Computed values

- L10 CoPt (space group P4/mmm): r²SCAN V/N 13.3 Å3/atom; vs observed: volume 13.34 Å³/atom (diffraction)
- L10 CuAu (space group P4/mmm, tetragonal), uniaxial [110] strain of +1.6%: PET-MAD-S 1.6 (machine-learned potential) V/N 14.6 Å3/atom; vs observed: unstrained CuAu (P4/mmm): volume 14.39 Å³/atom (diffraction)
- silicon (Si) (space group I4/mmm, tetragonal): rVV10 V/N 14.8 Å3/atom; vs observed: Si (Fd-3m): volume 20.02 Å³/atom (300 K, diffraction)
- Ru5FeSi4 (space group P4/mmm, tetragonal): PET-OMat-S (machine-learned potential) (remark: not the ground state) V/N 12.8 Å3/atom
- MAX-phase GaTa2C, uniaxial [1-100] strain of +2.25%: GGA-PBEsol V/N 14.2 Å3/atom
- Al3In2NSb4 (space group R3m, rhombohedral): GGA-PBEsol V/N 27.2 Å3/atom
- eta-Sn4Au (space group Ccce, orthorhombic), (001) in-plane biaxial strain of +2%: r²SCAN V/N 26.1 Å3/atom; vs observed: unstrained Sn4Au (Aea2): volume 24.84 Å³/atom (diffraction)
- AlCo8 (space group I4/mmm, tetragonal): GGA-PBEsol V/N 10.6 Å3/atom
- TiSnPtS6 (space group R3), -1% biaxial strain in the (0001) plane: HSE06+D3 V/N 20.8 Å3/atom
- Sc3Cu2Cd (space group P4/mmm): r²SCAN V/N 18.6 Å3/atom
- CH7N7O4 (space group Pc, monoclinic), (001) in-plane biaxial strain of -1%: r2SCAN+D3(BJ) V/N 8.9 Å3/atom; vs observed: unstrained CH7N7O4 (Pc): volume 9.59 Å³/atom (293 K, diffraction)
- IrSbSe (space group P2_1/c, monoclinic): r²SCAN V/N 20.9 Å3/atom
- A15 AuZr3, (111) in-plane biaxial strain of +3%: GGA-PBEsol V/N 20.7 Å3/atom; vs observed: unstrained AuZr3 (Pm-3n): volume 20.64 Å³/atom (diffraction)
- monoclinic niobium ditelluride, (100) in-plane biaxial strain of -1.5%: r²SCAN V/N 27.2 Å3/atom; vs observed: unstrained NbTe2 (C2/m): volume 26.20 Å³/atom (diffraction)
- Cu5FCl4 (space group I4/mmm, tetragonal): r²SCAN V/N 16.5 Å3/atom
- Sr3AsClBr2 (space group P4/mmm, tetragonal): HSE06 V/N 34.2 Å3/atom
- Ir3Ta (space group I4/mmm, tetragonal): HSE06 V/N 14.7 Å3/atom; vs observed: Ir3Ta (Pm-3m): volume 14.70 Å³/atom (diffraction)
- SrMgPd2Hg (space group I-4m2): HSE06 V/N 22.6 Å3/atom
- Bi2ZnHf6 (space group P-62m, hexagonal): r²SCAN (remark: doubtful) V/N 21.7 Å3/atom
- CsNa2Au3Sb2 (space group R-3m): PBEsol+D3 V/N 26.1 Å3/atom
- Al6Cu3Pt (space group P3m1, trigonal), (0001) in-plane biaxial strain of +1.2%: r²SCAN V/N 15.3 Å3/atom
- Ga2CuAuLa (space group P4/nmm, tetragonal), (001) in-plane biaxial strain of +1%: GGA-PBEsol V/N 19.1 Å3/atom
- CrNbN (space group P4/nmm, tetragonal), uniaxial [110] strain of +0.5%: MACE-MPA-0 (machine-learned potential) V/N 11.3 Å3/atom; vs observed: unstrained CrNbN (P4/nmm): volume 11.36 Å³/atom (diffraction)
- GaCdAsSe (space group R3m, rhombohedral): r²SCAN V/N 25.5 Å3/atom